Boltzmann equation in r2SCAN run on Gd2ZrO5 in Cmcm finished: r2SCAN BTE coherent share of κ_lat at 300 K = 3.83 %, mean fractional phonon linewidth at T = 300 K from r²SCAN Boltzmann transport calculations = 2.04 %
Boltzmann equation in r2SCAN run on Li2BeGeS4 in Pna21, orthorhombic finished: r2SCAN BTE coherent share of κ_lat at 300 K = 2.07 %, κ_ph anisotropy ratio (max/min, 300 K, r2SCAN-BTE) = 1.53, minimum over directions of the lattice thermal conductivity κ_l at 300 K from r2SCAN Boltzmann transport = 8.25 W/(m·K), mean fractional phonon linewidth at T = 300 K from r²SCAN Boltzmann transport calculations = 0.92 %, orientationally averaged κ_lat at 300 K from r2SCAN = 9.9 W/(m·K)
Boltzmann equation in r2SCAN+rVV10 run on C in Immm, orthorhombic finished: r2SCAN BTE coherent share of κ_lat at 300 K = 0.20 %, mean fractional phonon linewidth at T = 300 K from r²SCAN Boltzmann transport calculations = 0.13 %, mean κ_lat at T = 300 K obtained by solving the phonon Boltzmann equation with r2SCAN force constants = 87.51 W/(m·K) [experiment: C (diamond, Fd-3m): thermal conductivity = 2000 W/(m K) (type I)]
Boltzmann equation in r2SCAN+rVV10 run on ordered GeTe0.75Se0.25 in R-3m, rhombohedral finished: r2SCAN BTE coherent share of κ_lat at 300 K = 6.67 %, κ_ph anisotropy ratio (max/min, 300 K, r2SCAN-BTE) = 6.82, minimum over directions of the lattice thermal conductivity κ_l at 300 K from r2SCAN Boltzmann transport = 0.67 W/(m·K), mean fractional phonon linewidth at T = 300 K from r²SCAN Boltzmann transport calculations = 1.63 %, mean κ_lat at T = 300 K obtained by solving the phonon Boltzmann equation with r2SCAN force constants = 3.28 W/(m·K)
Boltzmann equation in r2SCAN+rVV10 run on m-GaTe finished: r2SCAN BTE coherent share of κ_lat at 300 K = 0.89 %, κ_ph anisotropy ratio (max/min, 300 K, r2SCAN-BTE) = 8.83, minimum over directions of the lattice thermal conductivity κ_l at 300 K from r2SCAN Boltzmann transport = 1.16 W/(m·K), mean fractional phonon linewidth at T = 300 K from r²SCAN Boltzmann transport calculations = 0.82 %, mean κ_lat at T = 300 K obtained by solving the phonon Boltzmann equation with r2SCAN force constants = 5.38 W/(m·K) [experiment: thermal conductivity = 8 W/(m K) (single crystal, 300 K, laser flash)]
Boltzmann equation in r2SCAN run on CuHgInTe3 in P21, monoclinic finished: r2SCAN BTE coherent share of κ_lat at 300 K = 10.01 %, average frequency-normalised phonon broadening at 300 K at the r2SCAN level = 3.8 %, mean κ_lat at T = 300 K obtained by solving the phonon Boltzmann equation with r2SCAN force constants = 1.18 W/(m·K)
Boltzmann equation in r2SCAN run on pyrochlore La2Hf2O7 finished: r2SCAN BTE coherent share of κ_lat at 300 K = 21.00 %, κ_ph anisotropy ratio (max/min, 300 K, r2SCAN-BTE) = 1.00, minimum over directions of the lattice thermal conductivity κ_l at 300 K from r2SCAN Boltzmann transport = 2.75 W/(m·K), mean fractional phonon linewidth at T = 300 K from r²SCAN Boltzmann transport calculations = 4.10 %, orientationally averaged κ_lat at 300 K from r2SCAN = 2.8 W/(m·K)
Boltzmann equation in r2SCAN run on Be4B6O12S in P63mc, hexagonal finished: r2SCAN BTE coherent share of κ_lat at 300 K = 4.06 %, κ_ph anisotropy ratio (max/min, 300 K, r2SCAN-BTE) = 2.70, minimum over directions of the lattice thermal conductivity κ_l at 300 K from r2SCAN Boltzmann transport = 16.96 W/(m·K), mean fractional phonon linewidth at T = 300 K from r²SCAN Boltzmann transport calculations = 0.77 %, orientationally averaged κ_lat at 300 K from r2SCAN = 26.6 W/(m·K)
Boltzmann equation in r2SCAN+rVV10 run on Mg3VS4 in P-6m2, hexagonal finished: r2SCAN BTE coherent share of κ_lat at 300 K = 9.00 %, mean fractional phonon linewidth at T = 300 K from r²SCAN Boltzmann transport calculations = 1.00 %
Boltzmann equation in r2SCAN run on Aurivillius-phase Bi2W2O9 in Pbcn, orthorhombic finished: r2SCAN BTE coherent share of κ_lat at 300 K = 31.00 %, mean fractional phonon linewidth at T = 300 K from r²SCAN Boltzmann transport calculations = 3.40 %
Boltzmann equation in r2SCAN run on Cu2CdSnSe3S in Cm, monoclinic finished: r2SCAN BTE coherent share of κ_lat at 300 K = 1.99 %, mean fractional phonon linewidth at T = 300 K from r²SCAN Boltzmann transport calculations = 3.99 %
Boltzmann equation in r2SCAN run on Al5O3N3 in Pmm2, orthorhombic finished: r2SCAN BTE coherent share of κ_lat at 300 K = 0.27 %, κ_ph anisotropy ratio (max/min, 300 K, r2SCAN-BTE) = 3.96, minimum over directions of the lattice thermal conductivity κ_l at 300 K from r2SCAN Boltzmann transport = 36.08 W/(m·K), average frequency-normalised phonon broadening at 300 K at the r2SCAN level = 0.3 %, orientationally averaged κ_lat at 300 K from r2SCAN = 81.13 W/(m·K)